DFT-PBEsol run on zinc blende BP (space group F-43m, no. 216) finished: theoretical electronic band gap = 1.11 eV; vs experiment: band gap = 2.1 eV
r2SCAN+D3 run on rock salt CaTe finished: theoretical electronic band gap = 1.90 eV; vs experiment: optical gap = 4.1 eV
G₀W₀@r2SCAN run on bromellite (BeO), at the r²SCAN equilibrium geometry finished: theoretical electronic band gap = 11.20 eV; vs experiment: band gap = 10.59 eV (wurtzite)
G₀W₀@PBE run on defect chalcopyrite CdIn2Te4 (space group I-4), on the r2SCAN+rVV10 structure finished: theoretical electronic band gap = 1.65 eV; vs experiment: band gap = 1.27 eV (optical absorption)